Simulation summary

We ran r²SCAN+rVV10 on In2GeF4 in I4/mmm, #139 and found that its calculated band-gap energy is 0.63 eV.
We ran r²SCANh on RbHgBiBr5Cl in P1, #1 and found that its calculated band-gap energy is 3.48 eV.
When Pb3HgSe2Te2 in R-3m, #166 is calculated with HSE03, the calculated band-gap energy is 0.55 eV.
When AgInSO5 in C2/c is calculated with DFT-PBEsol, the calculated band-gap energy is 1.55 eV.
When BaV2PdO8 in P-3, #147 (+2% (11-20) biaxial strain, out-of-plane dimension fixed) is calculated with DFT-r2SCAN, the calculated band-gap energy is 2.07 eV.
When Nb2NiSi2 in P4/mbm is calculated with r²SCAN-L, the calculated band-gap energy is 0.00 eV.
When BiSb5O8S in P1 is calculated with DFT-PBEsol, the calculated band-gap energy is 1.71 eV.
We ran DFT-HSE06 on NaCsTe in F-43m, #216 and found that its calculated band-gap energy is 2.37 eV.
We ran WC on LaOsSi3 in I4mm, #107 (-3% (001) biaxial strain, out-of-plane dimension fixed) and found that its calculated band-gap energy is 0.00 eV.
When Ag2Cu5Al in I4/mmm, #139 is calculated with OFR2, the calculated band-gap energy is 0.00 eV.
We ran GLLB-SC on β-TeO3 (+1.5% [0001] uniaxial strain) and found that its calculated band-gap energy is 2.96 eV. As measured, unstrained TeO3 (R-3c) has an optical gap of 3.1 eV (at an unstated temperature, by diffuse reflectance).
When HfPbSe3Te in P3m1 (+2.4% biaxial strain in the (0001) plane, other dimensions held) is calculated with HSE06+D3(BJ), the calculated band-gap energy is 0.00 eV.
When YIn2Sc3O6 in C2/m, #12 is calculated with DFT-PBEsol, the calculated band-gap energy is 0.00 eV.
When RbSnH in P2_1/m, #11 is calculated with DFT-PBEsol, the calculated band-gap energy is 0.51 eV.
When Hf2N2S in P-3m1 is calculated with PBE0, the calculated band-gap energy is 2.45 eV.
When AgLaCu in P4/nmm, #129 is calculated with optB88-vdW, the calculated band-gap energy is 0.00 eV.